We ran DD-RSH-CAM on Fr$_{2}$NiH$_{4}$ (I4/mmm) and found that its lowest photon energy hν with α ≥ 10 μm⁻¹ is 5.109 eV, its reflectivity at 589 nm is 5.663 %, its index of refraction n for 589 nm light is 1.625, its imaginary part of the refractive index at 589 nm is 0.000, its index of refraction n for 193 nm light is 1.684 and its imaginary part of the refractive index at 193 nm is 0.323.

As measured, ZrS3 (P21/m) has a hole mass of 0.49 m_e (along a, nano-ARPES). As measured, ZrS3 (ZrSe3 type, P21/m) has a smallest direct gap of 2.57 eV (single crystal, E perpendicular to b, optical absorption). When ZrS3 (Cmcm) is calculated with HSE06+D3, the computed min. direct gap is 1.874 eV and the directionally averaged hole effective mass (harmonic mean) is 0.858 m0.

When K$_{2}$SrSb$_{2}$O$_{7}$ (I4/mmm) is calculated with optB88-vdW, the incompressibility is 88 GPa.

Experiment gives unstrained PbO (litharge (α, tetragonal), P4/nmm) a band gap of 1.9 eV. When litharge (lead monoxide) (+2.25% shear, axes [100] and [001]) is calculated with LDA (VWN), the computed band gap is 1.2 eV.

When RbCd$_{4}$Bi$_{3}$ (P4/mmm) is calculated with HSE (remark: doubtful), the DOS within ~0.2 eV of E$_{F}$ is 0.095 states/eV per atom.

When Ta$_{2}$CrFe (Fm$\bar{3}$m) is calculated with GGA-PBEsol, the volume per atom is 14 Å^3/atom.

When Ta2W3Mo2 (R-3m) (+2% biaxial strain in the (0001) plane) is calculated with HSE, the computed band gap is 0.0 eV.

When CTe2 (Pbcn) (+2.4% biaxial strain in the (001) plane) is calculated with r2SCAN+D3(BJ), the volume per atom is 36 Å^3/atom.

We ran LDA on In$_{3}$B$_{3}$N$_{4}$P$_{2}$ (Amm2) (constrained to the In$_{3}$B$_{3}$N$_{4}$As$_{2}$ lattice) and found that its DOS within ~0.4 eV of E$_{F}$ is 0.202 states/eV per atom.

When FeCo$_{2}$Ni$_{2}$Pt (Amm2) (ordered, space group Amm2, 71% unlike pairs) is calculated with r²SCAN, the DOS within ~0.4 eV of E$_{F}$ is 0.671 states/eV per atom, the spin polarization P close to the Fermi level is -57.20 %, the largest on-site spin moment is 3.098 μ_B and the energy relative to the ordered Cm structure is -10.34 meV per atom.

We ran GGA-PBEsol on Pt$_{3}$PdNi$_{4}$ (Pmm2) and found that its net magnetic moment μ is 0.5 μB/atom.

When NbW$_{2}$MoSe$_{8}$ (P3m1) is calculated with r2SCAN+rVV10, the elastic stiffness coefficient c$_{33}$ is 49.94 GPa, the elastic stiffness coefficient c$_{44}$ is 14.18 GPa and the isotropic Poisson ratio (VRH) is 0.229.

When BeHg3S4 (I-42m) is calculated with B3LYP, the computed band gap is 1.7 eV.

When Rh$_{2}$Pd$_{3}$Pt$_{3}$ (C222) is calculated with PET-OMAD-S (machine-learned potential), the minimum optical phonon frequency ω$_{min}$ at the Γ point (imaginary modes negative) is 90.38 1/cm.

When Ag$_{2}$Cu$_{3}$ (R$\bar{3}$m) (constrained to the Rh$_{2}$Cu$_{3}$ lattice) is calculated with PET-OMat-S (machine-learned potential), the incompressibility is 197 GPa.

We ran r2SCAN+D3(BJ) on In$_{2}$Se$_{5}$ (Cc) (-2% [100] uniaxial strain) and found that its longest In–neighbour distance in the first coordination sphere is 2.737 angstrom and its average strain perpendicular to the loading direction is 0.497 %.

We ran HSE on RuIr$_{4}$Ni$_{5}$ (P3m1) and found that its net magnetic moment μ is 0.5 μB/atom.

We ran HSE06+D3 on AlS$_{2}$ (P$\bar{1}$) (constrained to the GaS$_{2}$ lattice) and found that its incompressibility is 18 GPa.

When ordered Ca$_{5}$N$_{2}$Se$_{0.5}$S$_{1.5}$ (P1) is calculated with GGA-PBEsol, the volume per atom is 20 Å^3/atom.

As measured, unstrained SiO2 (rutile (stishovite), P42/mnm) has a highest zone-centre phonon of 967 cm⁻¹ (Raman scattering). We ran r²SCAN on silicon dioxide (I4$_{1}$/amd) (-0.5% [100] uniaxial strain) (remark: without LO-TO splitting) and found that its highest-frequency Γ mode without LO–TO splitting is 1260 1/cm.

We ran HSE on ordered Sr$_{0.5}$Ca$_{0.5}$PbS$_{2}$ (Imma) and found that its computed min. direct gap is 2.841 eV.

We ran r²SCAN on Ba$_{2}$BO$_{3}$Br (P321) and found that its volume per atom is 25 Å^3/atom.

When TiRuO$_{3}$ (R3c) is calculated with r²SCAN, the ΔH$_{f}$ is -2.3 eV/atom.

When NbWMn2 (P4/mmm) (P4/mmm order with 67% unlike pairs) is calculated with HSE (remark: doubtful: it includes the strain energy of another functional's geometry), the ΔH$_{f}$ is 0.7 eV/atom.